DFT results

Formula; Symmetry; Method; Remark; Cell volume per atom [Å^3/atom]; measured
Al4GaInN12Sc6; Cm; PBEsol; doubtful: it relaxed to a cell whose proportions differ from the given one's by over 8%; 12.7; -
IrNiSi4Ta2; Pm; r2SCAN; -; 14.4; -
Rb2KRhCl6; P-3m1; rev-vdW-DF2; -; 31.9; -
Al2HfSc4; R-3m; PET-OMat-S (machine-learned potential); -; 21.3; -
RhCo; C2/m; MACE-MPA-0 (machine-learned potential); -; 12.9; -
MgCdZn4S2Se4; P1; PBEsol; -; 22.7; -
SnS2; Fm-3m; MS1; -; 22.3; -
NbTi2C3; P-3m1; PBEsol; -; 10.3; -
NbAg2; P6/mmm; HSE06; -; 17.2; -
Ru3Ta; P6_3/mmc; MACE-MPA-0 (machine-learned potential); -; 14.9; -
Ag3PtTa; Cm; PBEsol; -; 16.3; -
Al2RhTa; P4/mmm; PET-MAD-S 1.6 (machine-learned potential); -; 14.9; -
Fe2Mn3Ni9Pd; Imm2; PBEsol; -; 11.2; -
Ag2AlAu6; Immm; PET-OMAD-S (machine-learned potential); -; 16.6; -
Ca2GeO4; Fddd; BEEF-vdW; -; 14.6; Ca2GeO4 (Pnma): volume = 14.46 Å³/atom (295 K, diffraction)
Ge4Mo4Ti3Zr; Pm; r2SCAN; -; 16.2; -
Cd3Mg2Te5; I-4m2; PBEsol; -; 33.9; -
SeTe3Zr4; Pm; SevenNet-0 (machine-learned potential); -; 24.1; -
BN2Sc; P3m1; MACE-MPA-0 (machine-learned potential); -; 10.0; -
BiInPd2Zr2; I-42d; PET-OMAD-S (machine-learned potential); -; 21.5; -
Au2Cl3F; C2; HSE06+D3(BJ); -; 22.4; -
AsSc2; P-62m; r2SCAN; -; 20.0; -
Ga2SeTe2; Cm; PBEsol; -; 28.9; -
AlCl3; R-3; r2SCAN+D3(BJ); -; 22.1; AlCl3 (C2/m): volume = 22.09 Å³/atom (diffraction)
AgAl9Cu5; C2; EAM (force field); -; 15.2; -
Ag2As4La4OS; Cm; SevenNet-0 (machine-learned potential); -; 24.8; -
LaYCu2Si2; P-3m1; r2SCAN+D3(BJ)-ATM; -; 19.7; -
silver aluminium sulfide (AgAlS2); Fdd2; PBEsol; doubtful: it relaxed to a cell whose proportions differ from the given one's by over 8%; 20.7; AgAlS2 (P3m1): volume = 18.14 Å³/atom (diffraction)
Ca3Ga3PdSn2; P-62m; PET-MAD-S 1.6 (machine-learned potential); -; 22.8; -
Co2Fe3Pd; P4/mmm; PBEsol; -; 11.7; -
Mo2SeS3; Pm; HSE06+D3; -; 18.3; -
CoGaMo4SSe7; R3m; r2SCAN; -; 20.1; -